face-centered cubic molybdenum
functional: r²SCAN
volume: 15.9 Å3/atom
observed: Mo (Im-3m): volume 15.57 Å³/atom (diffraction)

wurtzite mercury telluride, on the lattice of CdTe
functional: PBEsol
remark: doubtful
isotropic shear modulus μ (Hill approximation): 12.62 GPa
E_VRH: 34.58 GPa
elastic stiffness c11: 61.49 GPa
elastic stiffness c12: 40.13 GPa
elastic stiffness c13: 29.68 GPa
elastic stiffness c33: 75.38 GPa
observed: unstrained HgTe (F-43m): shear modulus 14.6 GPa (290 K, Hill average from single-crystal stiffnesses), Young's modulus 39.4 GPa (290 K, Hill average from single-crystal stiffnesses)

PbMg₅S₃Se₃ (space group Cm)
functional: HSE06@PBE
calculated minimum vertical band gap: 3.203 eV

Ge (germanium)
functional: MACE-MPA-0 (machine-learned potential)
remark: without LO-TO splitting
highest optical phonon frequency at Γ: 274 1/cm
observed: highest zone-centre phonon 300.7 cm⁻¹ (diamond, single crystal, 298 K, Raman scattering)

Ba₃Ti₂SnO₉ (space group Cmmm), +2.4% uniaxial strain along [100], other dimensions held
functional: PBE
m_e*: 2.46 m_0

La₂PbHfO₆ (space group R-3)
functional: PBE
volume: 16.6 Å3/atom

HgS (mercury sulfide) (space group P6₃mc)
functional: PET-OMat-S (machine-learned potential)
volume: 27.0 Å3/atom
observed: HgS (F-43m): volume 25.05 Å³/atom (diffraction)

BaSnZr₂O₆ (space group Pmm2)
functional: PBEsol
remark: without LO-TO splitting
highest optical phonon frequency at Γ: 697 1/cm

GeSi₂ (space group Imm2), at 2 GPa
functional: Tersoff (force field)
lowest zone-center optical phonon frequency (negative if imaginary): 153.2 1/cm

GaAl₂Sb₃ (space group P3m1)
functional: PET-OMAD-S+D3(BJ) (machine-learned potential)
lowest zone-center optical phonon frequency (negative if imaginary): 41.83 1/cm

Pt₂GeSi (space group Pmc2₁), -1.2% uniaxial strain along [001]
functional: PBEsol
volume: 15.5 Å3/atom

MoS₂ (molybdenum disulfide), 2D form, +2.4% biaxial strain in its plane
functional: PBE
energy difference ΔE with respect to the unstrained lattice: 16.84 meV per atom
avg. in-plane σ_2D (tension > 0): 3.640 N/m

Mg₄GeSiO₈ (space group P3m1)
functional: HSE06@PBE
calculated band gap: 5.82 eV

GaB₅N₄As₂ (space group P3m1)
functional: rev-vdW-DF2
enthalpy of formation: -0.52 eV/atom

wurtzite MgSe (space group P63mc)
functional: PBEsol
D_calc: 3.280 g/cm³
mean NN distance: 2.569 Å
lattice parameter a: 4.220 Å
c-axis length: 6.782 Å
Mg-site bond length averaged over the 4 nearest neighbours: 2.571 Å
observed: a = 4.145, c = 6.723 Å (hexagonal); MgSe (phase not stated): density 4.21 g/cm³

K₂O₆BrCl (space group R3m), +3.6% uniaxial strain along [1-100]
functional: r²SCAN
calculated minimum vertical band gap: 4.812 eV